Pt4Si in P4/nmm; DFT-r2SCAN; ⟨ε_2^inter⟩ (λ = 800–2500 nm) 44.9; mean absorption cross section per unit volume of a small sphere in water at wavelengths from 700 to 1350 nm 4.3 μm² per μm³; mean absorption cross section per unit volume of a small sphere in water at wavelengths from 400 to 700 nm 16.5 μm² per μm³
ZrGeTe in P4/nmm; DFT-PBEsol; intrinsic resistivity at 300 K 34 micro-ohm cm; vs experiment: resistivity 50 μΩ cm (tetragonal ZrSiS-type (PbFCl-type), single crystal, in the basal plane, 300 K, four-point ac resistivity)
V2O3 in C2/c, #15; r²SCAN+U; α_V/3 (r2SCAN+U, full QHA, 300 K) 5.2 ppm/K; proportion of the positive part of the thermal expansion coefficient α at 300 K cancelled by phonons with Grüneisen parameter γ < 0, from r2SCAN with a Hubbard U correction 2 %; vs experiment: V2O3 (R-3c): linear thermal expansion coefficient -8.6 10⁻⁶/K (along c, 295 K, literature value)
Mg2Sn2As3P in C2; r²SCAN, averaged at 300 K, over all directions; average effective mass of holes 0.51 m_0
Ag2MgSnS4 in P-42m, #111; r²SCAN+rVV10 (remark: without LO-TO splitting); highest-frequency Γ mode without LO–TO splitting 351 1/cm
zinc-blende GaP in F-43m; Boltzmann equation in r²SCAN+rVV10; fractional contribution of intermode tunnelling to κ_ph at T = 300 K from the phonon Boltzmann equation in r2SCAN 0.41 %; κ_L anisotropy (max/min) at 300 K from the r²SCAN phonon BTE 1.00; smallest principal value of the lattice thermal conductivity tensor at 300 K from the Boltzmann transport equation with r²SCAN 106.58 W/(m K); mean phonon Γ/ω at 300 K (r2SCAN BTE) 0.52 %; average κ_L at 300 K (BTE, r2SCAN) 106.58 W/(m K); average lattice thermal conductivity at 300 K for a grain size of 50 nm (r2SCAN+rVV10) 15.7 W/(m K); vs experiment: thermal conductivity 0.77 W/(cm K) (300 K, n-type)
Ho2SnI2 in R-3m, #166; r²SCAN+rVV10 (remark: 4f moments left out); magnetic moment 0.0 μ_B/atom
VCr8 in I4/mmm; r²SCAN+DMFT at 600 K with a fixed double counting; sensitivity of the electrical resistivity to a factor-of-ten decrease in the assumed scattering rate 87 %
BiCu3S4 in Pmn2_1, #31; DFT-r2SCAN; shear modulus μ 16 GPa; E-modulus 46 GPa
CeHf7O16 in P1; Boltzmann equation in r²SCAN; fractional contribution of intermode tunnelling to κ_ph at T = 300 K from the phonon Boltzmann equation in r2SCAN 10.88 %; κ_L anisotropy (max/min) at 300 K from the r²SCAN phonon BTE 1.20; lowest directional κ_L at 300 K (r2SCAN) 5.38 W/(m K); mean phonon Γ/ω at 300 K (r2SCAN BTE) 2.06 %; average κ_L at 300 K (BTE, r2SCAN) 5.90 W/(m K)
Cu2MgSnTe4 in I-42m, #121; r²SCANh; theoretical band gap 0.9 eV
Y4BiS2 in Cmcm, #63; DFT-r2SCAN; volume 25 Å^3/atom